formula; space group; case; measured; method; remark; result
CaHOF; R3m; +0.8% biaxial strain in the (0001) plane; -; r2SCAN meta-GGA; without LO-TO splitting; highest optical phonon frequency at Γ 3667 1/cm
BaSr2Ca3; P4/mmm, No. 123; -; -; HSE06 hybrid DFT; doubtful: it includes the strain energy of another functional's geometry; E_f 0.06 eV per atom
graphite (C); P6_3/mmc, No. 194; shear strain of +1.2% between the [11-20] and [0001] directions; unstrained C (hexagonal graphite, P63/mmc): highest zone-centre phonon = 1588 cm⁻¹ (infrared spectroscopy); DFT-LDA; "doubtful: the differences between the cells may be largely numerical noise or rounding; without LO-TO splitting"; highest optical phonon frequency at Γ 1616 1/cm
NbSiAs; P4/nmm, No. 129; in the unit cell of NbSiSb; -; GGA-PBEsol; -; lowest Γ-point phonon frequency excluding acoustic modes (imaginary reported as negative) 88.90 1/cm
Sn5Si2C; Cmm2; -; -; HSE06 hybrid DFT; -; volume per atom 25.3 Å³ per atom
AlB3As4; R3m; at 10 GPa; -; GGA-PBEsol; -; volume per atom 14.4 Å³ per atom
Cs4AuCuAs2; C2/m; -; -; DD-r2SCANH; -; calculated smallest valence-to-conduction band gap at the same k-point 2.091 eV
YZrB4; Immm; -; -; SevenNet-0 (machine-learned potential); -; E_f -0.78 eV per atom
ordered In2.5Ga0.5S4; I-4, No. 82; -; -; TM; -; volume per atom 22.6 Å³ per atom
NaAg2BiBrCl5; P1, No. 1; -; -; TM; doubtful: it includes the strain energy of another functional's geometry; ΔH_mix relative to NaAg2BiBr6 (R3) and NaAg2BiCl6 (R3) 1.238 meV atom⁻¹
Sc2HfAg; P4/mmm, No. 123; -; -; MACE-MPA-0 (machine-learned potential); -; volume per atom 21.7 Å³ per atom
ordered Mg0.8Zn0.2O; I4/mmm, No. 139; -; -; r2SCAN meta-GGA; -; "average lattice thermal conductivity at 300 K 22.05 W/m·K; lattice contribution to the thermal conductivity normal to the c axis at 300 K 24.96 W/m·K; lattice thermal conductivity (κ_xx + κ_yy + κ_zz)/3 at 300 K with one isotope per element 23.11 W/m·K"
ordered In0.25Ga0.75N; P-43m, No. 215; -; -; SevenNet-0 (machine-learned potential); -; volume per atom 12.8 Å³ per atom
LaPdGa2Si; I4mm, No. 107; -; -; GGA-PBEsol; -; bulk modulus 99 GPa
ordered W0.5Mo0.5Al; Pm, No. 6; in the unit cell of WMoNi2; -; HSE06 hybrid DFT; -; calculated electronic band gap 0.00 eV
GaAl2As3; P31m, No. 157; -; -; PET-MAD-S 1.6 (machine-learned potential); -; "lowest Γ-point phonon frequency excluding acoustic modes (imaginary reported as negative) 71.65 1/cm; average lattice thermal conductivity at 300 K 38.72 W/m·K; lattice contribution to the thermal conductivity normal to the c axis at 300 K 39.82 W/m·K; phonon thermal conductivity along the c-axis at 300 K 36.52 W/m·K; lattice thermal conductivity (κ_xx + κ_yy + κ_zz)/3 at 300 K with one isotope per element 39.37 W/m·K"